DFT results

| Formula | Symmetry | Case | Method | Remark | Result | measured |
|---|---|---|---|---|---|---|
| RhPdBi | P4/nmm | - | SevenNet-l3i5 (machine-learned potential) | doubtful: the cell is unstable against strain in DFT | bulk elastic modulus 121 GPa | - |
| Tl2MnF4 | No. 139 | - | PBEsol | - | net magnetization 0.71 μ_B/atom | - |
| MgAu2CoC | No. 123 | - | PBEsol+DMFT | - | largest persistent d-electron local moment in the paramagnet 0.700 Bohr magnetons; max. instantaneous d moment 1.485 Bohr magnetons; ratio of the quasiparticle effective mass to the band mass 2.091 | - |
| Al2GaP2As | No. 44 | - | r2SCAN | - | formation enthalpy -0.63 eV/atom | - |
| YSc2Se3 | No. 164 | - | r2SCAN | - | atomic volume 21.6 A^3/atom | - |
| ordered GaSb0.5As0.5 | No. 187 | - | BEEF-vdW | - | atomic volume 23.0 A^3/atom | - |
| wolframite InTaO4 | P2/c | +1% biaxial strain in the (001) plane | HSE06 | - | atomic volume 12.2 A^3/atom | unstrained InTaO4 (P2/c): volume = 11.98 Å³/atom (diffraction) |
| Ni2Ag2In5Bi | P3m1 | at 1 GPa | r2SCAN | - | relative volume variation -1.419 % | - |